DFT results

compound  symmetry  system  experiment  functional  result
rock-salt YS  Fm-3m  -  C44 = 30 GPa, Poisson's ratio = 0.284 (NaCl type, polycrystal), longitudinal speed of sound = 5.794 km/s (single crystal, isotropic average of ultrasonic single-crystal elastic constants), transverse speed of sound = 3181 m/s (NaCl type, polycrystal), Debye temperature = 387 K (NaCl structure, from elastic constants, from measured elastic constants)  DFT (PBE)  elastic constant C44 23.54 GPa; isotropic Poisson ratio (VRH) 0.296; longitudinal acoustic velocity (polycrystalline average) 5.696 km s⁻¹; transverse elastic wave velocity in the polycrystal 3.067 km s⁻¹; θD from the mean sound velocity 368.8 K
BiSc2InN4  P4/mmm  at the lattice parameters of YSc2InN4  -  SevenNet-0 (machine-learned potential)  elastic constant C44 63.89 GPa
Au4NI  I-4m2  -  -  PET-MAD-S 1.6 (machine-learned potential)  elastic constant C44 18.76 GPa; isotropic Poisson ratio (VRH) 0.402; longitudinal acoustic velocity (polycrystalline average) 3.002 km s⁻¹; transverse elastic wave velocity in the polycrystal 1.216 km s⁻¹; θD from the mean sound velocity 151.0 K
NaCl-type ScS  -  -  -  DFT (PBE)  elastic constant C44 32.58 GPa; unscreened plasma energy averaged over polarisation directions 6.531 eV; mean ρ0 × λ over crystal directions 8.650 10⁻¹⁶ Ω m²; isotropic Poisson ratio (VRH) 0.276; longitudinal acoustic velocity (polycrystalline average) 6.894 km s⁻¹; transverse elastic wave velocity in the polycrystal 3.835 km s⁻¹
Sc  Im-3m  -  Sc (α, P63/mmc): Poisson's ratio = 0.28  DFT (PBE)  elastic constant C44 32.01 GPa; isotropic Poisson ratio (VRH) 0.408
CsRbPtCl3Br3  R3m  -  -  PET-MAD-S 1.6 (machine-learned potential)  elastic constant C44 5.93 GPa
ordered Ta0.8Nb0.2C  R-3m  -  -  PET-MAD-S 1.6 (machine-learned potential)  elastic constant C44 200.2 GPa; isotropic Poisson ratio (VRH) 0.268; longitudinal acoustic velocity (polycrystalline average) 5.722 km s⁻¹; transverse elastic wave velocity in the polycrystal 3.224 km s⁻¹; θD from the mean sound velocity 478.0 K
La2RuAlO6  P4/mmm  -  -  CHGNet 0.3.0 (machine-learned potential)  elastic constant C44 20.57 GPa; isotropic Poisson ratio (VRH) 0.403; longitudinal acoustic velocity (polycrystalline average) 5.886 km s⁻¹; transverse elastic wave velocity in the polycrystal 2.375 km s⁻¹; θD from the mean sound velocity 350.6 K
CdAg  Pm-3m  at the lattice parameters of MgAg  -  vdW-DF-C09  elastic constant C44 73.98 GPa; isotropic Poisson ratio (VRH) 0.382
Pb  Fm-3m  -  C44 = 14 GPa (fcc, single crystal)  DFT (PBE)  elastic constant C44 17.01 GPa
InP  R-3m  -  -  GFN1-xTB (tight binding)  elastic constant C44 17.86 GPa
Mg4AsBr5  P-62m  -  -  SevenNet-l3i5 (machine-learned potential)  elastic constant C44 17.16 GPa; isotropic Poisson ratio (VRH) 0.371